Crystal	Space group	Functional	Average volume per atom [Å^3/atom]	measured
AlSiP3	Pnma	hybrid DFT (HSE06)	18	volume = 17.61 Å³/atom (diffraction)
CdZnSSe	Pm	MACE-MPA-0 (machine-learned potential)	25	-
ZnBi2O6	P-31m	DFT (PBEsol)	13	-
ScNi2P2	I4/mmm	DFT (r2SCAN)	13	-
Mg2PdGa3	P6_3/mmc	PET-OMat-S (machine-learned potential)	18	-
Cd2Si2SbPAs2	C2	DFT (PBEsol)	24	-
Nb2CrMo3	R-3m	DFT (r2SCAN)	16	-
Co3Cu2Al2	R3m	DFT (PBEsol)	12	-
Zr8NO2	P-3m1	SevenNet-0 (machine-learned potential)	19	-
Au5Cu2	C2/c	EAM (force field)	15	-
AlB2-type YB2	P6/mmm	DFT (PBEsol)	12	volume = 11.98 Å³/atom (diffraction)
Zr2In	P6_3/mmc	PET-OMAD-S (machine-learned potential)	22	-
Au4InGa2	R-3m	MACE-MPA-0 (machine-learned potential)	21	-
Al3Ga3P5As	P1	PET-OMAD-S (machine-learned potential)	21	-
Fe2Cu4AlIn7	C2	PET-OMat-S (machine-learned potential)	18	-
Mg2Rh3Si	Cmmm	DFT (r2SCAN)	14	-